Simulation summary

| Formula | Symmetry | Case | Functional | Remark | Result | observed |
|---|---|---|---|---|---|---|
| Ba2Au | P-3m1 | Cd substituting for Au, 1 in 9 | DFT-HSE06 | - | density of states within about 0.4 eV of the Fermi level 0.745 states/eV per atom | - |
| LaPd2Hg2 | Fmmm | - | DFT-PBEsol | - | density of states within about 0.4 eV of the Fermi level 0.534 states/eV per atom | - |
| Hf4SiN3 | #194 | oxygen-on-nitrogen substitution (site 1 of 2), substitution level 1/18 | DFT-HSE06 | doubtful: the k-mesh, or the interpolation on it, may be too coarse | density of states within about 0.4 eV of the Fermi level 0.314 states/eV per atom | - |
| WC-type NbN | - | arsenic-on-niobium substitution, substitution level 1/18 | BEEF-vdW | - | density of states within about 0.4 eV of the Fermi level 0.146 states/eV per atom | - |
| Nb-Ga compound Nb5Ga4 | #193 | indium-on-gallium substitution (9-fold site), substitution level 1/16 | DFT-r2SCAN | - | density of states within about 0.4 eV of the Fermi level 0.456 states/eV per atom | - |
| lanthanum nickel copper silicide La2NiCuSi4 | #38 | neutral copper-on-silicon antisite defect (site 1 of 4), 32-atom simulation cell | DFT-PBEsol | - | density of states within about 0.4 eV of the Fermi level 0.384 states/eV per atom | - |
| Ti4Ni2O | Fd-3m | Fe substituting for Ni, 1 in 8 | r2SCAN+rVV10 | - | density of states within about 0.4 eV of the Fermi level 0.787 states/eV per atom; spin polarisation near the Fermi level 19.88 %; net spin moment of the cell 8.528 μB; largest spin moment on one atom 1.958 μB | - |
| WSeTe | - | two-dimensional (2D) nanosheet | HISS | - | density of states within about 0.4 eV of the Fermi level 0.150 states/eV per atom | - |
| Ta-Co-Al compound Ta2CoAl3 | #194 | neutral oxygen interstitial, 36-atom simulation cell | r2SCAN+rVV10 | - | density of states within about 0.4 eV of the Fermi level 0.602 states/eV per atom | - |
| Au-Zn-In compound Au4Zn3In | #123 | neutral zinc monovacancy (site 2 of 3), 32-atom simulation cell | DFT-PBEsol | - | density of states within about 0.4 eV of the Fermi level 0.276 states/eV per atom | - |
| MnPdNiGa | I-4m2 | Si substituting for Ga, 20% Si | DFT-PBEsol | - | density of states within about 0.4 eV of the Fermi level 0.519 states/eV per atom; spin polarisation near the Fermi level -19.82 %; net spin moment of the cell 20.56 μB; largest spin moment on one atom 3.527 μB | - |
| Y-Zn compound YZn3 | #62 | - | DFT (LDA) | - | density of states within about 0.4 eV of the Fermi level 0.479 states/eV per atom | - |
| CrMn2Si | P4/mmm | neutral Si vacancy, 32-atom cell | DFT-PBEsol | - | density of states within about 0.4 eV of the Fermi level 0.908 states/eV per atom | - |
| tetragonal spinel ZnV2O4 | - | - | DFT (LDA) | not the ground state | density of states within about 0.4 eV of the Fermi level 0.750 states/eV per atom; spin polarisation near the Fermi level 49.82 %; largest spin moment on one atom 1.415 μB | ordered moment = 0.65 μB (for V, 1.8 K, neutron powder diffraction) |
| 1T-VS2 | - | - | DFT (LDA) | - | density of states within about 0.4 eV of the Fermi level 0.679 states/eV per atom; largest spin moment on one atom 0.000 μB | - |
| titanium tantalum carbide TiTaC2 | #99 | hafnium-on-tantalum substitution (site 3 of 3), substitution level 1/12 | optB88-vdW | - | density of states within about 0.4 eV of the Fermi level 0.292 states/eV per atom | - |
| chromium iron gallium nitride Cr2FeGaN | #123 | neutral chromium-on-iron antisite defect, 30-atom simulation cell | DFT-r2SCAN | doubtful: the cell may not be fully relaxed | density of states within about 0.4 eV of the Fermi level 0.673 states/eV per atom; spin polarisation near the Fermi level -8.50 % | - |
| La3IrNi2Sn3 | P31m | - | optB88-vdW | - | density of states within about 0.4 eV of the Fermi level 0.529 states/eV per atom | - |
| Ti-Cr-Ir compound Ti2CrIr | #225 | - | HLE17 | doubtful | density of states within about 0.4 eV of the Fermi level 0.846 states/eV per atom; spin polarisation near the Fermi level -45.60 %; largest spin moment on one atom 3.383 μB | - |
| Nb8TaAl3Mo4 | Pm-3m | - | MS1 | - | density of states within about 0.4 eV of the Fermi level 0.697 states/eV per atom | - |
| tantalum molybdenum nitride TaMoN | #129 | antimony-on-molybdenum substitution, substitution level 1/8 | DFT-HSE06 | - | density of states within about 0.4 eV of the Fermi level 0.193 states/eV per atom | - |
| Ru2IrRhCo5Pt | #8 | - | DFT-PBEsol | - | density of states within about 0.4 eV of the Fermi level 1.391 states/eV per atom; spin polarisation near the Fermi level -15.43 %; largest spin moment on one atom 1.746 μB; energy of mixing from Ru2Ir2Co5Pt and Ru2Rh2Co5Pt in the C2/m structure -0.116 meV/atom | - |
| SrMgRh2Ge2 | P4mm | neutral Rh-on-Mg antisite, 24-atom cell | DFT-r2SCAN | - | density of states within about 0.4 eV of the Fermi level 0.356 states/eV per atom | - |
| Ru-Rh-Al compound RuRh3Al4 | #47 | neutral oxygen interstitial, 32-atom simulation cell | HISS | - | density of states within about 0.4 eV of the Fermi level 0.169 states/eV per atom | - |